| Formula | Symmetry | System | Theory | Remark | Result | lab value |
|---|---|---|---|---|---|---|
| LaScS2 | R-3m | on the lattice of LaYS2 | HSE06 | - | electronic density of states near the Fermi level (within about 0.2 eV) 0.426 states/eV per atom; mean magnitude of the group velocity on the Fermi surface 6.029 10⁵ m/s | - |
| Al₂Cu₂SSe₃ | #5 | - | r²SCAN50 | - | calculated bandgap 5.41 eV | - |
| Hg₂Cd₃SeTe₄ | #160 | biaxial ε∥ = -0.8%, (101̄0) plane | r²SCAN | - | calculated bandgap 0.22 eV | - |
| Ir₂ZrSSe₅ | #8 | at 4.5 GPa | rVV10 | - | minimum optical phonon frequency ω_min at the Γ point (imaginary modes negative) 67.94 1/cm | - |
| GaInNa₂S₄ | #121 | - | HSE06 | - | volumetric mass density 2.989 g cm⁻³; mean NN distance 2.428 Å; lattice parameter along the a axis 5.491 Å; lattice parameter c 13.22 Å; mean bond length between the S site and its 4 nearest neighbours 2.559 Å | - |
| WRh2Ni | I4/mmm | - | HSE06 | - | calculated bandgap 0.00 eV | - |
| BiLiOSe | #129 | - | rVV10 | - | hole eff. mass (directional harmonic avg.) 0.696 m_e; Hill shear modulus 31.33 GPa; Young's modulus (Voigt–Reuss–Hill average) 80.61 GPa; elastic stiffness coefficient c11 122.8 GPa; elastic stiffness coefficient c12 50.33 GPa | - |
| Ag₂Ba₂SeTeBr₂ | #99 | - | SCAN | - | conduction-band effective mass 0.34 m_e | - |
| CaO₃ | #41 | - | optB88-vdW | - | V/N 12.3 Å³/atom | - |
| AgMgCa | #107 | - | PET-OMat-S (machine-learned potential) | - | elastic stiffness coefficient c44 22.59 GPa; Hill-averaged Poisson ratio 0.304; polycrystalline longitudinal sound velocity 4.060 km/s; transverse sound velocity vt of the polycrystalline aggregate 2.154 km/s; Debye temperature ΘD from the average sound velocity 245.8 K | - |
| InAl2N3 | P3m1 | at 1.5 GPa | SOGGA11 | - | V/N 11.9 Å³/atom | - |
| K3TlBr4 | Pm-3m | - | PET-OMAD-S (machine-learned potential) | - | transverse sound velocity vt of the polycrystalline aggregate 1.430 km/s; Debye temperature ΘD from the average sound velocity 145.3 K | - |
| BiTeS | #1 | - | PBEsol | doubtful | static relative permittivity 53.1 | - |
| Al₅C₃N | #186 | under biaxial strain of +3% in the (101̄0) plane, other dimensions fixed | HSE12s | - | calculated direct band gap 2.474 eV | - |
| CaCu4In | F-43m | +1.5% uniaxial strain along [001], other dimensions held | r²SCAN | - | minimum optical phonon frequency ω_min at the Γ point (imaginary modes negative) 99.14 1/cm | - |
| CuBOSe | #9 | at 6 GPa | PBEsol+U | without LO-TO splitting | ω_max(Γ) 1145 1/cm | - |
| CdNa₂SiSe₄ | #121 | - | N12 | - | elastic stiffness coefficient c13 13.81 GPa; elastic stiffness coefficient c33 82.87 GPa; elastic stiffness coefficient c44 11.55 GPa; Hill-averaged Poisson ratio 0.302; polycrystalline longitudinal sound velocity 3.196 km/s; transverse sound velocity vt of the polycrystalline aggregate 1.702 km/s | - |
| chalcopyrite GaAgS₂ | - | -0.75% axial strain in the [001] direction | r²SCAN | - | minimum optical phonon frequency ω_min at the Γ point (imaginary modes negative) 33.89 1/cm; mean electronic dielectric constant ε∞ 6.236; n_avg (long-wavelength limit, mean over directions) 2.497 | unstrained GaAgS2 (I-42d): electronic permittivity 5.7 (optical reflectivity); unstrained GaAgS2 (chalcopyrite, I-42d): refractive index 2.4 (mid-infrared) |
| HfSeTe | #156 | at 3 GPa | r²SCAN+D3(BJ) | - | electronic density of states near the Fermi level (within about 0.2 eV) 0.195 states/eV per atom | - |
| Al₆PAs₅ | #21 | biaxial ε∥ = +1.5%, (001) plane | LDA | - | calculated bandgap 1.24 eV | - |
| Sb₂Ga₂PAs₃ | #25 | - | r²SCAN+SOC | - | electronic density of states near the Fermi level (within about 0.2 eV) 0.434 states/eV per atom | - |
| HgAg₂GeS₄ | #82 | - | HSE06 | - | conduction-band effective mass 0.16 m_e | - |
| CaZrF6 | Fm-3m | on the lattice of CaTiF6 | GLLB-SC | - | calculated direct band gap 12.21 eV | - |
| NbZn2Ag | P4/mmm | on the lattice of NbAu2Ag | HSE06 | - | electronic density of states near the Fermi level (within about 0.2 eV) 0.322 states/eV per atom; mean magnitude of the group velocity on the Fermi surface 6.758 10⁵ m/s | - |